Calculated properties

ordered Ta1.5Nb2.5Pt (space group Amm2, no. 38) was studied in BEEF-vdW, where its volume equals 17.7 Å3/atom.

Within r²SCAN+SOC, TiNb2Mo3 (space group Amm2) is found to have a volume of 16.5 Å3/atom.

Rb2TlPO4 (space group I-42m, no. 121) was studied in HSE06, where its volume equals 20.0 Å3/atom.

MgCd2Se2Te (space group Cm, no. 8) was studied in r2SCAN, where its volume equals 30.0 Å3/atom.

PbSi3CGe3 (space group R3m, no. 160) was studied in HSE12s+SOC, where its volume equals 20.4 Å3/atom.

Within PBEsol, Ge3Si11 (space group I-4m2) is found to have a volume of 20.5 Å3/atom.

PbGe5Si2 (space group Pmm2, no. 25) was studied in PET-OMat-S (machine-learned potential), where its volume equals 24.9 Å3/atom.

platinum germanide (PtGe2) (space group Pnnm, no. 58) (-2% isotropic strain within the (001) plane) was studied in PET-OMAD-S (machine-learned potential), where its volume equals 17.4 Å3/atom. Experiment gives unstrained PtGe2 (Pnnm) a volume of 17.39 Å³/atom (diffraction).